Calculated properties

| crystal | symmetry | case | functional | remark | result | experiment |
|---|---|---|---|---|---|---|
| tetragonal GaCaN | P4/nmm, No. 129 | - | HSE06 hybrid DFT | - | density of states within about 0.2 eV of the Fermi level 0.116 states/eV per atom | - |
| rhombohedral Ga2CO | R-3m, No. 166 | - | r2SCAN meta-GGA | - | volume 11 Å³ per atom | - |
| rhombohedral Al3PdHf2 | R-3m, No. 166 | same cell size and shape as Hf2NiAl3 | DFT (PBEsol) | - | resistivity at 300 K 33 μΩ cm | - |
| Zn2Ge2P3Sb | C2 | - | DFT (PBEsol) | doubtful | mean electron effective mass 0.09 electron masses | - |
| cubic InCu4La | F-43m, No. 216 | - | LAK | - | theoretical smallest direct gap 0.698 eV | - |
| orthorhombic Al2TlIn2Sb5 | Imm2, No. 44 | external pressure of 1.5 GPa | r2SCAN0 | - | theoretical band gap 1.4 eV | - |
| La2RuCuZn4 | Amm2 | - | DFT (PBEsol) | - | formation energy -0.3 eV per atom | - |
| Pb4Cd2Se3S3 | C2 | - | r2SCAN meta-GGA | - | mean distance from S to its 6 nearest neighbours 2.933 Å; mean distance from Se to its 6 nearest neighbours 2.994 Å | - |
| IrSnSe | P21/c | - | HSE06 hybrid DFT | - | volume 20 Å³ per atom | - |
| tetragonal In2BeSiN4 | I-42m, No. 121 | - | OFR2 | - | mean electron effective mass 0.19 electron masses | - |
| Ta2SiP | P4mm | on the lattice of W2SiP | DFT (PBEsol) | - | resistivity times mean free path, ρλ (in the basal plane) 9.456 10⁻¹⁶ Ω m²; resistivity times mean free path, ρλ (along c) 23.46 10⁻¹⁶ Ω m² | - |
| tetragonal Cu2NiCoRu2Ti6 | I4mm, No. 107 | - | r2SCAN meta-GGA | - | formation energy -0.4 eV per atom | - |
| Ba2NiPdO6 | P3m1 | - | v2-sregTM | - | mean electron effective mass 3.00 electron masses | - |
| Ti2RhNi | P4/mmm | on the lattice of Sc2RhNi | DFT (PBEsol) | - | density of states within about 0.2 eV of the Fermi level 1.545 states/eV per atom; mean Fermi velocity 2.480 10⁵ m/s | - |
| L10 PtFe | - | +3% uniaxial deformation along [100] | DFT (PBEsol) | - | volume 14 Å³ per atom | unstrained PtFe (P4/mmm): volume 13.70 Å³/atom (diffraction) |
| monoclinic Au10WMo | C2/m, No. 12 | - | MACE-MPA-0 (machine-learned potential) | - | formation energy 0.3 eV per atom | - |
| monoclinic Ta6C5 | C2/m, No. 12 | +1% (001) biaxial strain | r2SCAN meta-GGA | - | lowest optical phonon at the zone centre (negative if imaginary) 109.0 cm⁻¹ | - |
| rhombohedral SnPbSc2O6 | R3, No. 146 | +1% (0001) biaxial strain | DD-r2SCANH | - | theoretical band gap 4.2 eV | - |
| tetragonal IrLiRb2Cl6 | I4/m, No. 87 | - | PET-MAD-S 1.6 (machine-learned potential) | doubtful | volume 24 Å³ per atom | - |
| monoclinic Sc4SbTe4 | C2/m, No. 12 | -2% uniaxial deformation along [001] | r2SCAN+D3(BJ)-ATM | - | density of states within about 0.2 eV of the Fermi level 0.331 states/eV per atom; energy relative to the unstrained cell 2.313 meV/atom; uniaxial stress, positive in tension -1.372 GPa | - |
| tetragonal Al2MgSe4 | P-42m, No. 111 | - | rev-vdW-DF2 | - | bulk modulus 42 GPa | - |
| monoclinic Pd2ScZn2 | C2/m, No. 12 | - | r2SCAN meta-GGA | - | density of states within about 0.2 eV of the Fermi level 0.381 states/eV per atom | - |
| monoclinic AuAgCu2 | P2/m, No. 10 | same cell size and shape as Pd2AgAu | r2SCAN meta-GGA | - | density of states within about 0.2 eV of the Fermi level 0.311 states/eV per atom; mean Fermi velocity 10.97 10⁵ m/s | - |
| orthorhombic AgAsS | Pnma, No. 62 | - | DFT (PBEsol) | - | formation energy -0.1 eV per atom | - |
| cubic PtCuY2 | Fm-3m, No. 225 | - | SCAN | - | volume 21 Å³ per atom | - |
| tetragonal AgK2RbO2 | I4/mmm, No. 139 | - | DFT (PBEsol) | - | mean electron effective mass 0.87 electron masses | - |
| monoclinic SnGe2S6 | C2/c, No. 15 | - | MACE-MPA-0+D3(BJ) (machine-learned potential) | - | lowest optical phonon at the zone centre (negative if imaginary) 50.53 cm⁻¹ | - |
| rock salt MgSe | Fm-3m, No. 225 | external pressure of 4.5 GPa | DFT (PBEsol) | - | mean lattice thermal conductivity at 300 K 17.81 W/(m K); mean lattice thermal conductivity at 300 K with a single isotope of each element 18.68 W/(m K) | - |
| rhombohedral TiBaO3 | - | +1.6% (0001) biaxial strain | PET-OMAD-S (machine-learned potential) | - | energy relative to the unstrained cell 5.924 meV/atom; mean in-plane stress, positive in tension 4.479 GPa | - |
| cubic AgLaMg2 | F-43m, No. 216 | - | DFT (PBEsol) | - | formation energy -0.2 eV per atom | - |
| triclinic AlTiIn2Sb2P2 | P1, No. 1 | - | MS1 | - | net magnetic moment 0.1 μB per atom | - |
| tetragonal AlB2N2P | I-4m2, No. 119 | under uniaxial strain of +3% in the [110] direction, other dimensions fixed | r2SCAN meta-GGA | - | theoretical smallest direct gap 1.533 eV | - |